First-principles data

LaVSe2Te2 [P-6m2, No. 187] by rVV10 → density of electronic states g(E) within roughly 0.2 eV on either side of the Fermi level 0.545 states/eV per atom, spin polarization P close to the Fermi level 73.67 %, maximum site-projected spin moment 1.827 μB
monoclinic InSe [C2/m, No. 12] by PET-OMAD-S+D3(BJ) (machine-learned potential) → V/N 23.8 Å3/atom
SnGe2N4 [R3m, No. 160] by HSE06 hybrid DFT → calculated smallest direct gap 1.958 eV
Au4AgIn2Sn [Pmm2, No. 25], uniaxially strained by -2.25% along [100], zero transverse strain by r2SCAN meta-GGA → density of electronic states g(E) within roughly 0.2 eV on either side of the Fermi level 0.313 states/eV per atom, strain energy Es 3.016 meV/atom, uniaxial stress (+ tensile, − compressive) -1.990 GPa
SnGeTe2 [R-3m, No. 166] by DFT (PBEsol) (remark: doubtful: it includes the strain energy of another functional's geometry) → ΔHf -0.17 eV/atom
Ce2Zn17 [R-3m, No. 166] by DFT (PBE) → V/N 16.5 Å3/atom [measured: volume = 16.68 Å³/atom (diffraction)]
Se [P3_121, No. 152], biaxial ε∥ = +1%, (0001) plane by vdW-DF2 → calculated smallest direct gap 0.808 eV [measured: unstrained Se (P3221): smallest direct gap = 1.95 eV (at an unstated temperature)]
Lu2Mn2Ga2O9 [Pbam, No. 55] by PBE+U → unit-cell parameter a 7.212 angstrom, unit-cell edge length b 9.088 angstrom, lattice parameter c 5.951 angstrom